First-principles data

According to HSE06, Co$_4$W$_2$Ti$_2$CaNaGeAs$_5$ (Pm) has a calculated E$_g$ (direct) of 0.93 eV.

At the HSE06 level, Cr$_3$Mg$_{13}$S$_{16}$ (Im-3) shows a calculated E$_g$ (direct) of 1.69 eV.

At the r2SCAN level, Cd2TeO5 (C2/c) shows a calculated E$_g$ (direct) of 1.20 eV.

At the HSE06 level, Mg2Cd3Se5 (I-4m2) shows a calculated E$_g$ (direct) of 2.25 eV.

When PbTe (rocksalt, Fm-3m) is measured, the smallest direct gap is 0.32 eV (300 K). According to HSE06, lead telluride (P6$_3$/mmc) has a calculated E$_g$ (direct) of 0.80 eV.

In experiments on PbSe0.5Te0.5 (alloy, Fm-3m), the band gap is 0.3 eV (300 K, optical gap). According to HSE06, Pb$_2$TeSe (R-3m) has a calculated E$_g$ (direct) of 0.94 eV.

At the HSE06 level, Ge$_4$Se$_3$S (P-1) shows a calculated E$_g$ (direct) of 1.47 eV.

According to HSE06, BeKBAs$_2$ (I-4m2) has a calculated E$_g$ (direct) of 0.32 eV.

According to HSE06, orthorhombic SiAs2 (Pbam) has a calculated E$_g$ (direct) of 1.63 eV.

In experiments on Ca2SnO4 (Pbam), the band gap is 5.05 eV. According to HSE06, calcium orthostannate (Pbam) has a calculated E$_g$ (direct) of 4.61 eV, a density of 4.79 g cm⁻³ and an E$_{hull}$ (compound itself excluded from the hull) of -24 meV/atom.

At the r2SCAN level, beryllium molybdate (P-43m) shows a calculated E$_g$ (direct) of 3.63 eV.

According to HSE06, ZnRuS4 (P21/c) has a calculated E$_g$ (direct) of 1.38 eV, a calculated band gap in the presence of spin-orbit coupling of 1.38 eV, a density of 5.09 g cm⁻³ and an E$_{hull}$ (compound itself excluded from the hull) of 130 meV/atom.

According to r2SCAN, La$_2$BaS$_4$ (I-42d) has a calculated E$_g$ (direct) of 2.53 eV.

As measured, WO3 (P21/c) has a smallest direct gap of 3.5 eV (direct optical gap, photoelectrochemical) and a density of 7.13 g/cm³. According to HSEsol, tungsten trioxide (P3) has a calculated E$_g$ (direct) of 3.00 eV, a density of 7.08 g cm⁻³ and an E$_{hull}$ (compound itself excluded from the hull) of 24 meV/atom.

At the HSE06 level, Bi$_4$La$_3$Li$_3$ (I-43d) shows a calculated E$_g$ (direct) of 0.57 eV.

At the HSE06 level, IrY$_2$O$_6$ (P2$_1$/c) shows a calculated E$_g$ (direct) of 1.85 eV and a calculated band gap in the presence of spin-orbit coupling of 1.74 eV.

At the r2SCAN level, Al$_4$Ga$_2$S$_9$ (Cmc2$_1$) shows a calculated E$_g$ (direct) of 3.18 eV.

According to HSE06, In$_2$KCsSb$_8$ (P2) has a calculated E$_g$ (direct) of 1.59 eV.

At the HSE06 level, In2VTe4 (P-3m1) shows a calculated E$_g$ (direct) of 1.13 eV.

Experimentally, HgI2 (tetragonal, P42/nmc) has a band gap of 2.13 eV (300 K, direct). At the HSE06 level, orange mercuric iodide (P4$_2$/nmc) shows a calculated E$_g$ (direct) of 2.19 eV.

At the HSE06 level, Bi$_5$Sb$_3$S$_{12}$ (R3) shows a calculated E$_g$ (direct) of 2.40 eV.

According to HSE06, Be$_5$CdSe$_6$ (P2$_1$) has a calculated E$_g$ (direct) of 3.82 eV, a calculated band gap in the presence of spin-orbit coupling of 3.68 eV, a density of 4.66 g cm⁻³ and an E$_{hull}$ (compound itself excluded from the hull) of 50 meV/atom.

At the HSE06 level, HgGeS (Imm2) shows a calculated E$_g$ (direct) of 0.45 eV.

At the HSE06 level, thorium disulfide (P6$_3$/mmc) shows a calculated E$_g$ (direct) of 1.92 eV.